Zr2PbC (P63/mmc): theory against experiment

Density: expt.: 9.2 g/cm³ (M2AX (211 MAX phase), theoretical density from lattice parameters) | calculated: r2SCAN+rVV10 9.02 g/cm³; DFT (r2SCAN) 8.93 g/cm³; DFT-PBEsol 9.18 g/cm³
Lattice constant c: expt.: 14.66 Å (MAX phase); 14.67 Å (powder) | calculated: DFT (r2SCAN) 14.85 Å
Lattice constant a: expt.: 3.384 Å (powder); 3.38 Å (MAX phase) | calculated: DFT (r2SCAN) 3.408 Å